Simulation summary

DFT (PBEsol) run on ZnLa [Pm-3m] (remark: doubtful) finished: resistivity at 300 K = 40.8 μΩ cm
r2SCAN meta-GGA run on PtCu [P-6m2] finished: resistivity at 300 K = 4.3 μΩ cm
r2SCAN meta-GGA run on Al [Fm-3m], +2% uniaxial strain along [001], other dimensions held finished: resistivity at 300 K = 2.3 μΩ cm [experimental value: unstrained Al (Fm-3m): resistivity 2.82 μΩ cm (300 K)]
DFT (PBEsol) run on W2IrPt [Pmm2] finished: resistivity at 300 K = 12.1 μΩ cm
DFT (PBEsol) run on TiMoN [R3m], on the lattice of TiMoC finished: resistivity at 300 K = 31.2 μΩ cm
DFT (PBEsol) run on ZrMoN2 [P-6m2] finished: resistivity at 300 K = 79.2 μΩ cm
DFT (PBEsol) run on B1 ScSb finished: resistivity at 300 K = 15.3 μΩ cm
r2SCAN meta-GGA run on TaVC [P3m1] finished: resistivity at 300 K = 23.3 μΩ cm
DFT (PBEsol) run on NiAs-type ScTe, uniaxial strain ∥ [0001]: +2.4%, transverse dimensions constant finished: resistivity at 300 K = 52.7 μΩ cm
r2SCAN meta-GGA run on L12 YIn3, under 8 GPa pressure finished: resistivity at 300 K = 10.1 μΩ cm [experimental value: YIn3 (Pm-3m) at ambient pressure: resistivity 8 μΩ cm (single crystal, 295 K, four-wire resistance)]
DFT (PBEsol) run on TaNbMo2 [P4/mmm] finished: resistivity at 300 K = 4.5 μΩ cm
DFT (PBEsol) run on rock-salt NbC [Fm-3m], -1.2% uniaxial strain along [110] finished: resistivity at 300 K = 17.4 μΩ cm [experimental value: unstrained NbC (cubic (A1), Fm-3m): resistivity 35 μΩ cm]
r2SCAN meta-GGA run on Ru3Pt [P-6m2] finished: resistivity at 300 K = 11.2 μΩ cm
r2SCAN meta-GGA run on TiTaMo2 [P4mm] finished: resistivity at 300 K = 18.4 μΩ cm
DFT (PBEsol) run on Ti2HfC2N [I4mm] finished: resistivity at 300 K = 19.4 μΩ cm
DFT (PBEsol) run on CoRuAl2 [P4/mmm], 1 + 1 superlattice finished: resistivity at 300 K = 9.5 μΩ cm
DFT (PBEsol) run on NbW [P4/mmm], periodic 3/3 multilayer finished: resistivity at 300 K = 6.5 μΩ cm
DFT (PBEsol) run on Pt2Al3 [P-3m1], (0001) in-plane biaxial strain of -3% finished: resistivity at 300 K = 6.0 μΩ cm
r2SCAN meta-GGA run on purple gold (AuAl2) finished: resistivity at 300 K = 6.0 μΩ cm [experimental value: resistivity 8 μΩ cm (295 K, quoted from Jan et al.)]
DFT (PBEsol) run on TaMo [P4/nmm] finished: resistivity at 300 K = 5.1 μΩ cm
DFT (PBEsol) run on 1T-LiTiS2, (11-20) in-plane biaxial strain of -0.8% finished: resistivity at 300 K = 74.5 μΩ cm
DFT (PBEsol) run on Ta [Im-3m] finished: resistivity at 300 K = 12.4 μΩ cm [experimental value: resistivity 13 μΩ cm (bcc, bulk)]
DFT (PBEsol) run on L12 LaPd3, (001) in-plane biaxial strain of -1.2% finished: resistivity at 300 K = 7.1 μΩ cm
DFT (PBEsol) run on WMoC [R3m] finished: resistivity at 300 K = 12.1 μΩ cm